Computed values

Within PBEsol, CaCuP2O7 [P2_1/c] (remark: in its own antiferromagnetic order) is found to have a net moment of 0.00 μB per atom.
BaFeF4 [Cmc2_1] was studied in BLYP (remark: in its own antiferromagnetic order), where its net moment equals 0.00 μB per atom.
hexagonal MnPtGa was studied in rVV10 (remark: in its own antiferromagnetic order), where its net moment equals 0.00 μB per atom. Measurements on it find a net moment of 1.1 μB/atom (saturated by a field of about 0.5 T along c, from 2 to 50 K, by magnetometry, on a single crystal).
Within rVV10, Heusler Ni2NbAl is found to have a net moment of 0.00 μB per atom.
BaFe2Se3 [Pnma] was studied in PBE (remark: in its own antiferromagnetic order), where its net moment equals 0.00 μB per atom.
A15 Nb3Ge [Pm-3n] was studied in r²SCANh, where its net moment equals 0.18 μB per atom.
Within optB88-vdW, Ti2AlC MAX phase [P63/mmc] is found to have a net moment of 0.00 μB per atom.
L12 FePt3 [Pm-3m] was studied in r²SCAN+rVV10 (remark: in its own antiferromagnetic order), where its net moment equals 0.00 μB per atom. Measurements on Fe0.25Pt0.75 (alloy, Fm-3m) find a saturation moment per atom of 0.94 μB (4.2 K, magnetization).
Within r²SCAN, D022 TaPd3 is found to have a net moment of 0.00 μB per atom.
D8₈ Mn5Si3 was studied in BEEF-vdW, where its net moment equals 1.52 μB per atom.
rutile FeF2 [P42/mnm] was studied in r²SCAN+U (remark: in its own antiferromagnetic order), where its net moment equals 0.00 μB per atom. Experiment gives FeF2 (amorphous) a saturation moment per atom of 1.3 μB (film, approximate; saturated at high field, below 21 K, magnetization).
Within revPBE+D3, CsCl-type LuPd [Pm-3m] is found to have a net moment of 0.00 μB per atom.
Within HSE06, L21 Ni2ZrAl is found to have a net moment of 0.23 μB per atom.
Within r²SCAN, EuB6 [Pm-3m] is found to have a net moment of 0.98 μB per atom. As measured, it has a net moment of 1 μB/atom.
Within r²SCAN0, alpha-Li2IrO3 [C2/m] (remark: in its own antiferromagnetic order) is found to have a net moment of 0.00 μB per atom.
MnB4 [P21/c] was studied in vdW-DF-cx, where its net moment equals 0.00 μB per atom.
Within optB88-vdW, Ti2Ga [P63/mmc] is found to have a net moment of 0.00 μB per atom.
L21 Co2TiSn was studied in rVV10, where its net moment equals 0.50 μB per atom. In experiments on Co2TiSn (Fm-3m), the saturation moment per atom is 0.49 μB.
alpha-Sm [R-3m] was studied in r²SCAN+D4 (remark: in its own antiferromagnetic order; 4f moments left out), where its net moment equals 0.00 μB per atom.
Heusler Rh2MnSn [Fm-3m] was studied in vdW-DF3-opt2 (remark: in its own antiferromagnetic order), where its net moment equals 0.00 μB per atom. In the lab, it shows a saturation moment per atom of 0.775 μB (Heusler, 5 K).
transjordanite (Ni2P) was studied in BLYP, where its net moment equals 0.00 μB per atom.
Within PBEsol, PrNi5 [P6/mmm] (remark: 4f moments left out) is found to have a net moment of 0.23 μB per atom.
UAs2 [P4/nmm] was studied in AM05 (remark: in its own antiferromagnetic order), where its net moment equals 0.00 μB per atom.
orthorhombic TiPd martensite was studied in PBE, where its net moment equals 0.00 μB per atom.